Computed values

formula, symmetry, case, measured, functional, remark, highest phonon wavenumber at q = 0 (without LO–TO splitting) [cm^-1]
VS2, -, "sheet, +0.75% uniaxial strain in its plane, at right angles to a shortest lattice vector", -, r2SCAN meta-GGA, without LO-TO splitting, 440
orthorhombic In2AlSbAs2, Imm2, at the lattice parameters of In2GaSbAs2, -, DFT (PBEsol), without LO-TO splitting, 337
rhombohedral MgIrSb2, R3m, -, -, PET-OMat-S (machine-learned potential), without LO-TO splitting, 207
Na2TaNbO6, R3, +1.5% biaxial strain in the (0001) plane, -, DFT (PBE), without LO-TO splitting, 889
wurtzite BP, P63mc, -1.5% uniaxial strain along [11-20], "unstrained BP (zinc blende, F-43m): highest zone-centre phonon = 794 cm⁻¹ (300 K, Raman scattering)", GFN1-xTB (tight binding), without LO-TO splitting, 804
Mg2Pb, Fm-3m, -2% uniaxial strain along [110], -, PET-OMat-S (machine-learned potential), without LO-TO splitting, 202
tetragonal Sn2BiNbO6, P4/mmm, -, -, MACE-MPA-0 (machine-learned potential), without LO-TO splitting, 725
AgV2Sb3, P-4m2, -, -, PET-OMat-S (machine-learned potential), without LO-TO splitting, 228